We ran HSE06 on TcMo₂Ba₄O₁₂ [R3̄m, No. 166] and found that its theoretical smallest direct gap is 2.31 eV, its volumetric mass density is 6.54 g/cm3 and its formation energy with respect to competing phases is 45 meV atom⁻¹.
We ran HSE06 on rock-salt CaTe [Fm3̄m, No. 225] and found that its theoretical smallest direct gap is 3.51 eV.
When InSbO₄ [P4̄2₁m, No. 113] (no spin) is calculated with r2SCAN, the theoretical smallest direct gap is 1.48 eV.
We ran r2SCAN on Sc₄YN₅ [C2/m, No. 12] and found that its theoretical smallest direct gap is 1.16 eV.
We ran HSE06 on TaBO4 [I41/a] and found that its theoretical smallest direct gap is 4.93 eV, its volumetric mass density is 8.78 g/cm3 and its formation energy with respect to competing phases is 223 meV atom⁻¹. In experiments on TaBO4 (behierite, I41/amd), the density is 7.86 g/cm³.
We ran r2SCANh on hexagonal TiBaS₃ [P6₃cm, No. 185] and found that its theoretical smallest direct gap is 0.93 eV, its theoretical Eg^SOC is 0.93 eV, its volumetric mass density is 3.97 g/cm3 and its formation energy with respect to competing phases is -11 meV atom⁻¹. Experiment gives it a band gap of 0.28 eV (quasi-1D hexagonal, optical absorption) and a band gap of 0.3 eV (hexagonal room-temperature phase, 300 K, scanning tunnelling spectroscopy).
When GaFeCu₂S₄ [I4̄2m, No. 121] is calculated with HSEsol, the theoretical smallest direct gap is 1.38 eV, the theoretical Eg^SOC is 1.29 eV, the volumetric mass density is 4.34 g/cm3 and the formation energy with respect to competing phases is 27 meV atom⁻¹.
We ran r2SCAN+U on Mo₂AlMnCoLi₃O₈ [C222, No. 21] and found that its theoretical smallest direct gap is 2.37 eV.
When LiSrLa5Mo2Tc3O18 [P1] is calculated with HSE06, the theoretical smallest direct gap is 1.91 eV, the volumetric mass density is 6.84 g/cm3 and the formation energy with respect to competing phases is 38 meV atom⁻¹.
We ran r2SCAN on RuGa₂O₅ [C2/c, No. 15] and found that its theoretical smallest direct gap is 0.89 eV.
We ran HSE06 on RaI₂ [Fm3̄m, No. 225] and found that its theoretical smallest direct gap is 4.71 eV and its theoretical Eg^SOC is 4.46 eV.
We ran r2SCAN+rVV10 on Cd3TeO6 [R-3] and found that its theoretical smallest direct gap is 0.98 eV.
We ran HSE06+D3 on MoNbAlO₇ [P2₁, No. 4] and found that its theoretical smallest direct gap is 3.78 eV and its volumetric mass density is 4.84 g/cm3.
We ran HSE06 on AlIn₂FeO₆ [P6̄m2, No. 187] and found that its theoretical smallest direct gap is 3.21 eV, its volumetric mass density is 6.01 g/cm3 and its formation energy with respect to competing phases is 26 meV atom⁻¹.
When Bi₂Ba₃Se₆ [R3̄m, No. 166] (no spin) is calculated with r2SCAN, the theoretical smallest direct gap is 0.79 eV.
We ran HSE06 on MnK₂H₄ [Pnma, No. 62] and found that its theoretical smallest direct gap is 4.09 eV.